| Formula | Space group | System | Method | Remark | Result | observed |
|---|---|---|---|---|---|---|
| anti-La2O3-type Mg3Sb2 | - | +1.5% uniaxial strain along [0001], other dimensions held | HSE06 | - | calculated minimum direct band gap 1.741 eV | - |
| InVO4 | Cmcm | -0.75% biaxial strain in the (100) plane | HSE06 | - | calculated minimum direct band gap 4.706 eV | - |
| Li2AgPO4 | I-42m | - | HSE06 | - | calculated minimum direct band gap 5.153 eV | - |
| C2H3AgClN | P21/m | at 6 GPa | GW (G₀W₀@r²SCAN) | - | calculated minimum direct band gap 4.938 eV | - |
| ordered Cd0.5Zn0.5S0.625Se0.375 | R3m | - | PBEsol | - | calculated minimum direct band gap 0.658 eV | - |
| wurtzite magnesium selenide | P63mc | - | LDA | - | calculated minimum direct band gap 2.390 eV | MgSe (zinc blende, F-43m): band gap = 4.05 eV (300 K) |
| Mg3Ga2O6 | R3m | -1.6% biaxial strain in the (0001) plane | PBEsol | - | calculated minimum direct band gap 2.792 eV | - |
| AgTlSe | Pnma | - | vdW-DF3-opt2 | - | calculated minimum direct band gap 0.563 eV | - |
| Ga3Al4Sb7 | I-4m2 | - | HSE06 | - | calculated minimum direct band gap 1.374 eV; directionally averaged hole effective mass (harmonic mean) 0.152 m₀ | - |
| ordered Mg0.5Cd0.25Zn0.25S | P-4m2 | - | vdW-DF-cx | - | calculated minimum direct band gap 2.261 eV | - |
| Ga2AlN3 | I-4m2 | at 5 GPa | PBEsol | - | calculated minimum direct band gap 2.580 eV | Ga2AlN3 (alloy, P63mc): band gap = 4.09 eV (film, photoluminescence peak) |
| Sr6SnO8 | Fm-3m | - | DD-PBE0+SOC | - | calculated minimum direct band gap 5.194 eV | - |
| BaSn2O3 | C2/c | +2.25% shear strain between [001] and [010] | PBEsol | - | calculated minimum direct band gap 1.492 eV | - |
| PbMg4SeTe4 | I4/mmm | - | PBEsol | - | calculated minimum direct band gap 0.773 eV | - |
| HfSi5C6 | R3 | +3% biaxial strain in the (0001) plane | HSE06 | - | calculated minimum direct band gap 3.064 eV | - |
| LiTaRuSn | F-43m | - | WC | - | calculated minimum direct band gap 1.500 eV | - |
| KTaO3 | Pm-3m | - | HSE06 | - | calculated minimum direct band gap 4.163 eV | smallest direct gap = 4.35 eV (single crystal, spectroscopic ellipsometry) |
| LiBiS2 | R-3m | - | GW (G₀W₀@PBE) | - | calculated minimum direct band gap 1.980 eV | - |
| MgZn2In2O6 | R3m | +2% biaxial strain in the (11-20) plane | HSE06 | - | calculated minimum direct band gap 2.556 eV | - |
| ordered ZnS0.8Te0.2 | P3m1 | -3% uniaxial strain along [1-100], other dimensions held | HSE06 | - | calculated minimum direct band gap 0.938 eV; ΔE vs. the undeformed cell 6.949 meV per atom; axial stress under uniaxial loading (tensile positive) -3.487 GPa | - |
| ordered Cd2NBr0.5I0.5 | R-3m | on the lattice of Ca4N2BrI | B3LYP+SOC | doubtful: the k-points may have missed a band edge, or a crossing of bands | calculated minimum direct band gap 0.353 eV | - |
| cubic cadmium peroxide | Pa-3 | -2.4% biaxial strain in the (110) plane | HSE06 | - | calculated minimum direct band gap 3.130 eV; ΔE vs. the undeformed cell 7.863 meV per atom; avg. in-plane stress (+ = tension) -4.195 GPa | - |
| ordered In0.75Al0.25As0.75Sb0.25 | Pm | - | B1WC | - | calculated minimum direct band gap 0.284 eV | - |
| InSnS3 | P-31m | on the lattice of InGeS3 | LDA | - | calculated minimum direct band gap 0.952 eV | - |